scandium niobium silicide (ScNbSi) [#129] was studied in PBEsol, where its theoretical band gap equals 0.00 eV. Within HISS, Pd2AuZn3 [P4/mmm] (at 5 GPa) is found to have a theoretical band gap of 0.00 eV. C2BrNO [P-1] (at 3 GPa) was studied in LDA, where its theoretical band gap equals 2.41 eV. Nowotny–Juza LiZnP ((111) in-plane biaxial strain of -3%) was studied in DD-RSH-CAM, where its theoretical band gap equals 1.75 eV. Experiment gives unstrained LiZnP (F-43m) a band gap of 2.04 eV (optical measurement at room temperature). Within r²SCAN+D3(BJ), ordered InAlTe1.5S1.5 [#8] is found to have a theoretical band gap of 0.64 eV. Within SCAN, ordered Na0.5Li0.5TaS2 [#164] ((0001) in-plane biaxial strain of -1%) is found to have a theoretical band gap of 0.81 eV. Within r²SCAN, the Zr-Pt-Ga compound ZrPtGa5 [#123] is found to have a theoretical band gap of 0.00 eV. In2SiBi2 [#12] was studied in BLYP, where its theoretical band gap equals 0.00 eV. Within optB88-vdW, A15 V3Au [#223] (with the lattice vectors of V3Ga) is found to have a theoretical band gap of 0.00 eV. Experimentally, unstrained V3Au (A15, Pm-3n) has a band gap of 0 eV (a metal, no gap). Within HSE06, Rb2ScInI4Br2 [P-1] is found to have a theoretical band gap of 2.90 eV. Within HSE06, Ga3NPSb [#156] ([0001]–[11-20] shear strain: +2.25%) is found to have a theoretical band gap of 0.00 eV. Within TASK, potassium silver zirconium selenide (KAg3ZrSe4) [#215] (under uniaxial strain of +0.8% in the [110] direction) is found to have a theoretical band gap of 2.49 eV. W3MoS3Se5 [P3m1] (-2% biaxial strain in the (0001) plane) was studied in LDA, where its theoretical band gap equals 0.65 eV. rhombohedral BaBiO3 [R-3] was studied in HSE06, where its theoretical band gap equals 1.01 eV. Within GW (G0W0 from r²SCAN), MgZn2Te3 [P-4m2] is found to have a theoretical band gap of 2.77 eV. Within optB88-vdW, hexagonal La2O3 [P-3m1] is found to have a theoretical band gap of 3.86 eV. As measured, it has a band gap of 5.8 eV (hexagonal). the Zn-In-Al compound Zn2InAl2 [#139] was studied in HSE06, where its theoretical band gap equals 0.00 eV. Within PBEsol, rubidium iridium sulfide (RbIrS2) [#166] (with the lattice vectors of CsIrS2) is found to have a theoretical band gap of 1.04 eV. Within r²SCAN, 2H delafossite AgAlO2 ([11-20]–[0001] shear strain: +2.25%) is found to have a theoretical band gap of 1.91 eV. Experiment gives unstrained AgAlO2 (Pna21) a band gap of 2.83 eV. the Ni-Cu-In compound Ni2CuIn [#123] (with the lattice vectors of Pd2CuIn) was studied in HSE12s, where its theoretical band gap equals 0.00 eV. Within TM, titanium cobalt phosphide (Ti4CoP) [#97] is found to have a theoretical band gap of 0.00 eV. Within HSE06+D3(BJ), Mg2V2I3Br5 [Cm] (remark: not the ground state) is found to have a theoretical band gap of 3.63 eV. Within B1WC, cadmium chromium fluoride (CdCrF6) [#148] is found to have a theoretical band gap of 2.46 eV. hafnium gallium nitride (Hf2GaN) [#166] was studied in HISS, where its theoretical band gap equals 0.00 eV.